Computed values

We ran r2SCAN meta-GGA on C14 TaCo2 (P63/mmc) and found that its lattice constant a is 4.711 Å, its lattice constant c is 7.706 Å, its density is 13.40 g/cm³, its mean distance to the nearest neighbour is 2.482 Å and its shortest distance between two atoms is 2.346 Å. In the lab, it shows a = 4.797, c = 7.827 Å (α, MgZn2 type, X-ray diffraction). In the lab, TaCo2 (α, MgZn2 type, P63/mmc) shows a density of 12.73 g/cm³ (X-ray density, X-ray diffraction).
We ran GGA-PBEsol on ordered Sn0.5Si0.5O2(001) (P-42_1m) (11.9 Å film) and found that its mean distance to the nearest neighbour is 1.857 Å, its distance between the film's outermost nuclei is 10.36 Å and its shortest distance between two atoms is 1.775 Å.
When TiSi (Cmmm) is calculated with GGA-PBEsol, the volume is 14.2 Å³/atom.
We ran PBE+D3(BJ) on ZnMg2Cl6 (C2/m) and found that its mean spacing of the layers is 5.824 Å.
We ran r2SCAN meta-GGA on a V_In^× center in ordered YSc0.5In0.5N2 (I4/mmm) (32-atom cell, from the pure elements) (remark: doubtful: it includes the strain energy of another functional's geometry) and found that its defect formation energy is 4.44 eV.
When MoGeSi(010) (Fdd2) (11.0 Å film) is calculated with r2SCAN meta-GGA, the surface energy is 1.49 J/m2.
We ran PBE+D3(BJ) on Sn3CuO4 (Pmm2) and found that its density of states within about 0.2 eV of the Fermi level is 0.225 states/eV per atom.
When a Ge_Mg^× center in ordered Mg0.5Cd0.5GeAs2 (I-4) (32-atom cell) is calculated with TPSS, the calculated gap between filled and empty levels is 0.000 eV.
When SnS2(001) (Fd-3m) (10.5 Å film) is calculated with PET-MAD-S 1.6 (machine-learned potential), the surface energy is 0.42 J/m2.
When ordered InBr0.5I0.5(010) (Amm2) (9.3 Å film) is calculated with r2SCAN+rVV10, the electron affinity is 3.50 eV.
We ran HSE06@PBE on ordered LiTa0.5Nb0.5O3(010) (Amm2) (6.6 Å film) and found that its calculated band gap is 5.97 eV.
When NiTeSe(11-20) (P3m1) (9.2 Å film) is calculated with GGA-PBEsol, the work function is 4.81 eV.
We ran GGA-PBE on MnP-type PtGe and found that its energy of formation is -0.45 eV/atom. Experiment gives it a formation enthalpy of -91 kJ/mol, or -0.47 eV per atom (by direct synthesis calorimetry).
We ran DFT-LDA on Hf substituting for Nb in Ti3NbN4 (R-3m) (1 in 4) and found that its lattice constant a is 2.986 Å, its lattice constant c is 29.44 Å, its mean distance from the doped site to its 6 nearest neighbours is 2.174 Å and its change in volume per atom is 0.573 %.
We ran DFT-LDA on CuSr2O4(001) (I4/mmm) (12.1 Å film) and found that its surface energy is 0.69 J/m2.
We ran GGA-PBEsol on GaIn2Cu3Se6 (P-4m2) and found that its lattice constant a is 4.043 Å and its lattice constant c is 17.07 Å.
We ran GGA-PBEsol on Ga3SbS4(100) (I4/mmm) (5.4 Å film) and found that its work function is 4.02 eV.
We ran GGA-PBE on Co substituting for Ge in wurtzite GeC (P63mc) (1 in 24) and found that its net spin moment of the cell is 1 μB and its largest spin moment on one atom is 0.621 μB.
We ran GGA-PBEsol on a (100)-cut slab of Mg2Ge3O8 (about 10 Å thick (on the ordered crystal's own axes), with Sn for the outermost Mg) and found that its mean distance to the nearest neighbour is 1.910 Å, its height between the outermost atoms is 9.352 Å and its distance from a replaced site to the nearest atom of the rest of the film is 2.105 Å.
When PdPtFe2(110) (Pmmm) (8.7 Å film) is calculated with GGA-PBE, the work function is 4.89 eV.
When ordered InP0.8Sb0.2(11-20) (R3m) (8.5 Å film) is calculated with GGA-PBEsol, the surface energy is 0.54 J/m2.
When K3P(0001) (P6_3/mmc) (5.1 Å film) is calculated with r2SCAN meta-GGA, the calculated band gap is 0.44 eV.
We ran GGA-PBE on AgYCaGe(100) (C2/m) (5.5 Å film) and found that its density of states within about 0.2 eV of the Fermi level is 0.639 states/eV per atom.
We ran HSE06 hybrid DFT on a S_Cl center (next to 2 Li and 4 Na) in MnLi2Na4Cl8 (I4/mmm) (1 in 16) (remark: doubtful: the moment doesn't fit the electron count, so bands are partly filled on this k-mesh) and found that its calculated widest gap near the Fermi level is 5.098 eV, its calculated gap between filled and empty levels is 0.000 eV, its net spin moment of the cell is 10.61 μB and its largest spin moment on one atom is 4.398 μB.